DFT results

orthorhombic ZrPtZn (Cmcm) | vdW-DF2 | volume: 18.9 Å³ per atom
HgZn8 (I4/mmm) | DFT-r2SCAN | volume: 15.3 Å³ per atom
monoclinic InGaSb2Se2 (Pm) | DFT (LDA) | volume: 29.9 Å³ per atom
monoclinic HgCPN (P2_1/m) | DFT (LDA) | volume: 18.1 Å³ per atom
AlBAsSb (Pmm2) | DFT-r2SCAN | volume: 20.8 Å³ per atom
chalcopyrite CuAlSe2 (I-42d) | DFT (LDA) | volume: 20.8 Å³ per atom; vs measured: volume = 21.54 Å³/atom (diffraction)
tetragonal NaGaSi (P4/nmm) | PET-OMAD-S (machine-learned potential) | volume: 20.7 Å³ per atom
tetragonal PdAgSn4 (P4/mmm) | rev-vdW-DF2 | volume: 25.6 Å³ per atom